First-principles data

compound & symmetry & system & method & result & experimental value \\
\hline
Ti2CS & P63/mmc & - & r2SCAN meta-GGA & formation energy -1.43 eV/atom & - \\
rock-salt praseodymium arsenide & - & - & RPBE & volume 29.0 Å³/atom & volume = 26.96 Å³/atom (diffraction) \\
La3Si2 & P4/mbm & - & r2SCAN meta-GGA & net magnetic moment 0.15 μB/atom & - \\
rhombohedral cobalt metatitanate & R$\bar{3}$, rhombohedral & structure from r2SCAN with a Hubbard U correction & LAK & calculated least direct gap 1.57 eV & - \\